When β-NaFeO2-type GaLiSe2 is calculated with PBE0, the calculated least direct gap is 3.85 eV. Measurements on GaLiSe2 (Pna21) find a band gap of 3.3 eV (powder, diffuse reflectance).